NbP (niobium phosphide) in P-6m2, at the lattice parameters of MoP by PBEsol (remark: without LO-TO splitting) -> maximum zone-center phonon frequency (no LO-TO splitting) 430 cm⁻¹ [expt.: unstrained NbP (I41md): highest zone-centre phonon = 391 cm⁻¹ (single crystal, Raman at room temperature)]
ScB3O6 in C2 by MACE-MPA-0 (machine-learned potential) (remark: without LO-TO splitting) -> maximum zone-center phonon frequency (no LO-TO splitting) 1412 cm⁻¹
ordered AlAs0.5Sb0.5 in P3m1, under biaxial strain of -1% in the (0001) plane by PBEsol (remark: without LO-TO splitting) -> maximum zone-center phonon frequency (no LO-TO splitting) 359 cm⁻¹
Cr2Ni3Zn in P4/mmm by MACE-MPA-0 (machine-learned potential) (remark: without LO-TO splitting) -> maximum zone-center phonon frequency (no LO-TO splitting) 259 cm⁻¹
alpha-CTa2 by PBE (remark: without LO-TO splitting) -> maximum zone-center phonon frequency (no LO-TO splitting) 646 cm⁻¹
Na3As-type rubidium arsenide in P63/mmc, +2% biaxial strain parallel to (0001), zero out-of-plane strain by MACE-MPA-0 (machine-learned potential) (remark: without LO-TO splitting) -> maximum zone-center phonon frequency (no LO-TO splitting) 89 cm⁻¹
ordered Sn0.125Si0.875C in P3m1 by MACE-MPA-0 (machine-learned potential) (remark: without LO-TO splitting) -> maximum zone-center phonon frequency (no LO-TO splitting) 853 cm⁻¹
SrHg2As2 in P-3m1 by PET-OMAD-S (machine-learned potential) (remark: without LO-TO splitting) -> maximum zone-center phonon frequency (no LO-TO splitting) 148 cm⁻¹
CuPt-ordered GaP0.5As0.5 in R3m by PBEsol (remark: without LO-TO splitting) -> maximum zone-center phonon frequency (no LO-TO splitting) 350 cm⁻¹
MgAgZnSi in F-43m by SevenNet-l3i5 (machine-learned potential) (remark: without LO-TO splitting) -> maximum zone-center phonon frequency (no LO-TO splitting) 223 cm⁻¹
CdSnSe2 in P3m1, at the lattice parameters of CdZnSe2 by PBEsol (remark: without LO-TO splitting) -> maximum zone-center phonon frequency (no LO-TO splitting) 258 cm⁻¹
PbGe2Si5 in R3m by GFN1-xTB (tight binding) (remark: without LO-TO splitting) -> maximum zone-center phonon frequency (no LO-TO splitting) 443 cm⁻¹